1. Hf2S (P6_3/mmc, no. 194), O(S), 1 in every 8 substituted: PBE lattice constant a 3.363 Å, lattice constant c 11.66 Å, mean distance from the doped site to its 6 nearest neighbours 2.494 Å, change in volume per atom -2.240 %
2. SiGe (Cm), Co substituting for Si (site 4 of 6), 8.33% Co: PBE lattice constant a 17.11 Å, lattice constant b 3.975 Å, lattice constant c 7.898 Å, mean distance from the doped site to its 4 nearest neighbours 2.280 Å, change in volume per atom -1.285 %
3. ZrPtSi (Pnma, no. 62): PBEsol lattice constant a 6.578 Å, lattice constant b 3.891 Å, lattice constant c 7.534 Å, density 10.83 g/cm³, mean distance to the nearest neighbour 2.564 Å, shortest distance between two atoms 2.472 Å [expt.: a = 6.597, b = 3.902, c = 7.54 Å (295 K, diffraction, on the paper's own axes)]
4. GeBi4Te7 (P-3m1, no. 164): rVV10 lattice constant a 4.459 Å, lattice constant c 24.24 Å [expt.: a = 4.36, c = 23.92 Å (powder XRD)]
5. NbWS2Se2 (P3m1, no. 156), Ta(W), 1 in every 4 substituted: PBE+D3(BJ) lattice constant a 3.309 Å, lattice constant c 12.30 Å, mean distance from the doped site to its 6 nearest neighbours 2.517 Å, change in volume per atom 1.129 %
6. Cu2WP2Cl2 (Fmm2, no. 42): r2SCAN+D3(BJ) lattice constant a 7.473 Å, lattice constant b 7.946 Å, lattice constant c 10.26 Å, density 4.840 g/cm³, mean distance to the nearest neighbour 2.264 Å, mean spacing of the layers 5.128 Å
7. V2TaTiC4 (P2/c), Cr substituting for V (site 2 of 2), 12.5% Cr: PBE lattice constant a 5.233 Å, lattice constant b 6.071 Å, lattice constant c 5.254 Å, mean distance from the doped site to its 6 nearest neighbours 2.112 Å, change in volume per atom -0.191 %
8. ordered Hf0.25Zr0.75O2 (Amm2, no. 38): PBE lattice constant a 3.615 Å, lattice constant b 7.226 Å, lattice constant c 10.54 Å
9. WMo3S4Se4 (Cm): PBE+D3(BJ) lattice constant a 25.51 Å, lattice constant b 3.216 Å, lattice constant c 5.560 Å
10. Zr2S3Te (P3m1), Cl substituting for S (site 1 of 3), under +3% of biaxial strain in the (0001) plane (on the ordered crystal's own axes), 1 in 12: PBE+D3(BJ) lattice constant a 3.702 Å, lattice constant c 12.32 Å, mean distance from the doped site to its 3 nearest neighbours 2.802 Å, change in volume per atom 1.716 %
11. Ti4C3N (R-3m), B substituting for N, 1 in 4: PBEsol lattice constant a 3.033 Å, lattice constant c 29.66 Å, mean distance from the doped site to its 6 nearest neighbours 2.175 Å, change in volume per atom 1.024 %
12. LaNiBN (P4/nmm, no. 129), F(N), x_F = 12.5%: PBE lattice constant a 3.717 Å, lattice constant c 7.674 Å, mean distance from the doped site to its nearest neighbour 2.403 Å, change in volume per atom 1.156 %
13. SnSi3C2Ge2 (P3m1), Sb substituting for Sn, 1 in 4: r²SCAN lattice constant a 3.624 Å, lattice constant c 12.01 Å, mean distance from the doped site to its 3 nearest neighbours 2.216 Å, change in volume per atom 0.670 %
14. ordered W0.5Mo0.5 (Cmmm, no. 65): PBE lattice constant a 3.175 Å, lattice constant b 4.501 Å, lattice constant c 4.476 Å, density 14.53 g/cm³, mean distance to the nearest neighbour 2.744 Å, shortest distance between two atoms 2.744 Å
15. Ge2SiN4 (Pm, no. 6), C(N) (site 1 of 8), 1 in every 16 substituted: LDA lattice constant a 7.922 Å, lattice constant b 2.993 Å, lattice constant c 7.918 Å, mean distance from the doped site to its 3 nearest neighbours 1.851 Å, change in volume per atom 1.246 %
16. WMo3S4Te4 (P3m1, no. 156), Re(Mo) (site 1 of 3), 1 in every 9 substituted: rVV10 lattice constant a 3.404 Å, lattice constant c 26.57 Å, mean distance from the doped site to its 6 nearest neighbours 2.586 Å, change in volume per atom -0.076 %
17. Heusler TiNi2Al: PBEsol lattice constant a 5.827 Å [expt.: a = 5.872 Å (Cu2MnAl type)]
18. Pb3CSe (P3m1): rev-vdW-DF2 lattice constant a 3.817 Å, lattice constant c 10.07 Å, density 9.318 g/cm³, mean distance to the nearest neighbour 2.676 Å, mean spacing of the layers 10.07 Å
19. HfSiO4 (Cmmm, no. 65): r²SCAN lattice constant a 6.309 Å, lattice constant b 6.500 Å, lattice constant c 2.949 Å, density 7.431 g/cm³, mean distance to the nearest neighbour 1.843 Å, shortest distance between two atoms 1.758 Å [expt.: HfSiO4 (phase not stated): density = 6.97 g/cm³]
20. NiAs-type NiBi: PBEsol lattice constant a 4.103 Å, lattice constant c 5.162 Å, density 11.81 g/cm³, mean distance to the nearest neighbour 2.639 Å, shortest distance between two atoms 2.581 Å [expt.: a = 4.078, c = 5.371 Å (NiAs type)]
21. BiSb3Se6 (Cm, no. 8): rev-vdW-DF2 lattice constant a 7.082 Å, lattice constant b 4.090 Å, lattice constant c 19.18 Å
22. ordered Hf0.25Ti0.75O2 (Pm, no. 6): PBEsol lattice constant a 6.034 Å, lattice constant b 3.794 Å, lattice constant c 9.170 Å, density 3.561 g/cm³, mean distance to the nearest neighbour 1.857 Å, β of the conventional cell 90.84 °
23. FeOCl-type HfNCl: PBE+D3(BJ) lattice constant a 3.476 Å, lattice constant b 4.120 Å, lattice constant c 8.020 Å
24. GeBi2Sb2Te7 (P3m1, no. 156): rVV10 lattice constant a 4.421 Å, lattice constant c 23.97 Å
25. Pt5NiSi3 (Amm2, no. 38): PBEsol lattice constant a 3.485 Å, lattice constant b 11.26 Å, lattice constant c 6.396 Å, density 14.79 g/cm³, mean distance to the nearest neighbour 2.390 Å, shortest distance between two atoms 2.335 Å
26. KCrP2S7 (C2), As substituting for S (site 4 of 4), 4.76% As: PBE lattice constant a 8.673 Å, lattice constant b 9.783 Å, lattice constant c 6.622 Å, mean distance from the doped site to its nearest neighbour 2.286 Å, change in volume per atom 0.619 %
27. SrMgSe2 (P4/mmm): r²SCAN lattice constant a 4.210 Å, lattice constant c 5.949 Å, density 4.250 g/cm³, mean distance to the nearest neighbour 2.975 Å, shortest distance between two atoms 2.975 Å
28. Pb6Sn2Se3Te5 (Amm2, no. 38): PBEsol lattice constant a 4.442 Å, lattice constant b 8.882 Å, lattice constant c 25.10 Å, density 7.900 g/cm³, mean distance to the nearest neighbour 3.076 Å, mean distance from Sn to its 6 nearest neighbours 3.128 Å
29. L12 Fe3Pt (Pm-3m, no. 221): PBEsol lattice constant a 3.672 Å, density 12.16 g/cm³, mean distance to the nearest neighbour 2.596 Å, shortest distance between two atoms 2.596 Å [expt.: a = 3.73 Å (L1_2 cubic)]
30. RuMnO4 (Cmmm, no. 65), Cl(O) (next to 1 Mn and 2 Ru), x_Cl = 25%: PBEsol (remark: doubtful) lattice constant a 6.258 Å, lattice constant b 7.557 Å, lattice constant c 2.939 Å, mean distance from the doped site to its 3 nearest neighbours 2.400 Å, change in volume per atom 19.25 %
31. ordered Cs0.25Rb0.75Au (P4/mmm, no. 123), Cd(Au), x_Cd = 6.25%: LDA lattice constant a 5.768 Å, lattice constant c 7.488 Å, mean distance from the doped site to its 14 nearest neighbours 3.731 Å, change in volume per atom 1.239 %
32. PdSeS (P2_1/c, no. 14): r2SCAN+rVV10 lattice constant a 5.596 Å, lattice constant b 5.706 Å, lattice constant c 7.728 Å